Simulation summary

When BiLuNi2 (space group Fm-3m) is calculated with DFT (r2SCAN), the crystallographic density D_x is 12.24 g cm⁻³, the E_hull (compound itself excluded from the hull) is 277 meV per atom, the cohesive energy is 4.22 eV/atom and the Fermi-level density of states is 0.43 per eV per atom.
We ran DFT (r2SCAN) on B2KO6Rb2Sc (space group P-3m1) and found that its enthalpy of formation is -2.6 eV/atom.
When Al3O6V (space group R3) is calculated with DFT-PBE, the rigidity modulus is 98 GPa and the E-modulus is 256 GPa.
We ran BEEF-vdW on CdMg2P2 (space group P-4m2) and found that its cell volume per atom is 23 Å3/atom.
When Au2LaNaSi2 (space group P-3m1) is calculated with DFT-PBE, the magnetic moment per atom is 0.0 μ_B/atom.
We ran r2SCANh on LiPS4Zn (space group I-4) and found that its cell volume per atom is 21 Å3/atom. When LiPS4Zn (I-4) is measured, the volume is 20.96 Å³/atom (diffraction).
When GaMnSi (space group P4/nmm) is calculated with DFT (r2SCAN), the B_0 is 181 GPa.
When Cr5O12 (space group Pbcn) is calculated with r2SCAN+U, the largest local moment is 2.27 Bohr magnetons, the μ_0M_s is 0.00 T and the energy by which FM order is favored over the best competing order is -20 meV per magnetic atom.
When Ba2C2O (space group P-3m1) is calculated with DFT-PBE, the theoretical energy band gap is 2.6 eV.
We ran DFT-PBE on As2CsFe2 (space group I4/mmm) and found that its theoretical energy band gap is 0.0 eV. In experiments on it, the band gap is 0 eV (122-type iron pnictide, metallic, no gap).
When KO5V3 (space group P1) is calculated with r2SCAN+U, the theoretical direct band gap is 1.02 eV.
We ran r2SCAN+rVV10 on Cs2TcI4Cl2 (space group I4/mmm) and found that its theoretical direct band gap is 1.25 eV.